Task: estimate the HSEsol result for tetragonal Al2B3N5 [I-4m2, No. 119] (+2% biaxial strain in the (100) plane).
Answer: computed electronic band gap 3.5 eV

Task: estimate the HISS result for A15 vanadium-gallium.
Answer: cell volume per atom 13 Å³/atom

Q: What does r²SCAN+D3(BJ)-ATM give for orthorhombic Ag2AlF5 [Immm, No. 71] (remark: doubtful)?
A: The orientationally averaged effective hole mass (harmonic average) is 4.694 m0.

Task: estimate the r²SCAN result for monoclinic Ag2Ga2STe3 [C2, No. 5].
Answer: formation enthalpy -0.4 eV atom⁻¹

Q: What does GGA-PBEsol give for Ag2ZnPbSe4 [I-4] (remark: without LO-TO splitting)?
A: The top zone-centre optical mode is 202 cm^-1.

Q: What does PET-MAD-S 1.6 (machine-learned potential) give for Y2ScInN4 [P4/mmm]?
A: The VRH shear modulus G is 122.1 GPa, the VRH-averaged elastic modulus E is 294.9 GPa, the elastic stiffness coefficient c11 is 323.3 GPa, the elastic stiffness coefficient c12 is 93.19 GPa, the elastic stiffness coefficient c13 is 87.58 GPa and the elastic stiffness coefficient c33 is 332.2 GPa.

Task: estimate the GGA-PBEsol result for stannite-type CuMn2InSe4 (-2.25% biaxial strain in the (001) plane).
Answer: cell volume per atom 23 Å³/atom

Task: estimate the HSE result for tetragonal V4CuZn [P4/mmm, No. 123] (remark: doubtful: the cell is unstable against strain in DFT).
Answer: elastic stiffness coefficient c11 330.0 GPa, elastic stiffness coefficient c12 110.6 GPa, elastic stiffness coefficient c13 101.2 GPa, elastic stiffness coefficient c33 267.0 GPa and elastic stiffness coefficient c44 78.10 GPa

Task: estimate the GGA-PBEsol result for rhombohedral In2B3As2Sb3 [R3m, No. 160].
Answer: computed electronic band gap 0.0 eV

Task: estimate the r²SCAN+SOC result for TaNb2Mo2Rh [I4mm] (at 16 GPa).
Answer: cell volume per atom 15 Å³/atom

Task: estimate the GGA-PBEsol result for antiperovskite Ca3SnO [Pm-3m, No. 221] (+2.25% biaxial strain in the (110) plane).
Answer: total energy per atom referenced to zero strain 8.810 meV per atom and avg. in-plane stress (+ = tension) 2.937 GPa

Task: estimate the AM05 result for monoclinic MgHg3SeTe3 [Cm, No. 8].
Answer: cell volume per atom 33 Å³/atom

Task: estimate the rev-vdW-DF2 result for tetragonal ScAgF4 [P4/mmm, No. 123].
Answer: cell volume per atom 13 Å³/atom

Task: estimate the DD-PBE0 result for tetragonal CsKRb2Li4Te4 [I4mm, No. 107] (-1.5% biaxial strain in the (001) plane).
Answer: computed direct band gap 3.713 eV

Task: estimate the mBEEF result for A-lanthanum oxide (-1.5% uniaxial strain along [1-100]).
Answer: cell volume per atom 16 Å³/atom
When unstrained La2O3 (Ia-3) is measured, the volume is 18.62 Å³/atom (diffraction).

Task: estimate the PET-MAD-S 1.6 (machine-learned potential) result for trigonal ordered Sn0.25Si0.25Ge0.5 [P3m1, No. 156] (at 4.5 GPa).
Answer: cell volume per atom 24 Å³/atom

Task: estimate the CHGNet 0.3.0+D3(BJ) (machine-learned potential) result for trigonal W3MoS5Se3 [P3m1, No. 156].
Answer: cell volume per atom 18 Å³/atom

Task: estimate the SCAN result for cubic Ba2ScSbO6 [Fm-3m, No. 225] (+0.75% biaxial strain in the (001) plane).
Answer: cell volume per atom 14 Å³/atom

Q: What does r²SCAN+D3(BJ)-ATM give for tetragonal SrCuO2?
A: The formation enthalpy is -2.0 eV atom⁻¹.

Task: estimate the r²SCAN+D3(BJ) result for VSbO5 [P4/nmm].
Answer: minimum optical phonon frequency ω_min at the Γ point (imaginary modes negative) -97.12 cm^-1

Task: estimate the PET-OMat-S (machine-learned potential) result for tetragonal Mg2ZnNi [P4/mmm, No. 123].
Answer: minimum optical phonon frequency ω_min at the Γ point (imaginary modes negative) 47.07 cm^-1

Q: What does LDA give for trigonal K4SeSO6 [P3m1, No. 156] (-1% biaxial strain in the (0001) plane)?
A: The total energy per atom referenced to zero strain is 0.816 meV per atom and the avg. in-plane stress (+ = tension) is -0.770 GPa.

Q: What does BEEF-vdW give for tetragonal LaTaNbRu3 [I4/mmm, No. 139] (remark: doubtful: the cell and its end members may not have kept one structure)?
A: The alloy formation enthalpy from the P4/mmm parent compounds LaNb2Ru3 and LaTa2Ru3 is 0.400 meV per atom.

Task: estimate the WC result for monoclinic ordered Cs0.4Li0.6I [C2/m, No. 12].
Answer: effective mass of electrons 0.31 m0